Simulation summary

crystal  space group  system  theory  remark  ionization energy [eV]  observed
CdI2-type hafnium disulfide  -  two-dimensional (2D) nanosheet, layer number N = 1  optB88-vdW  -  6.6  -
SnSb2Te4  -  two-dimensional (2D) nanosheet  DFT (PBEsol)  -  4.9  -
2H-WSSe  -  two-dimensional (2D) nanosheet, 3L  PBE+D3(BJ)  doubtful  3.7  -
monoclinic titanium orthosilicate (TiSiO4)  P2/c  (001)-oriented surface, film thickness 8.9 Å  DFT (PBE)  -  5.9  -
CdSiBi2  I-42d  (110) surface, 11.5 Å film  r2SCAN+D4  -  4.4  -
rhombohedral Zr2N2ClBr  R3m  two-dimensional (2D) nanosheet, layer number N = 1  PBE+D3(BJ)  doubtful  6.3  -
hexagonal barium chloride (BaCl2)  P-62m  (10-10)-oriented surface, film thickness 13.9 Å  DFT (PBEsol)  -  6.9  -
alpha-GeSe  Pnma  sheet, 2 layers  rev-vdW-DF2  -  4.7  GeSe (orthorhombic (GeS-type, Pnma)): ionisation energy = 5.47 eV (photoemission)
α-silver gallium oxide  R-3m  (11-20)-oriented surface, film thickness 6.0 Å  DFT-LDA  -  5.8  -
orthorhombic Cd2Hg3Se2Te3  Imm2  (100)-oriented surface, film thickness 9.0 Å  DFT (PBEsol)  -  5.1  -
monoclinic ordered Ge0.8Si0.2  C2/m  (100)-oriented surface, H-capped slab of thickness 17.2 Å  HSE06@PBE  -  4.7  -
orthorhombic HfSnO4  Cmmm  (100)-oriented surface, film thickness 10.2 Å  DFT (PBEsol)  -  7.3  -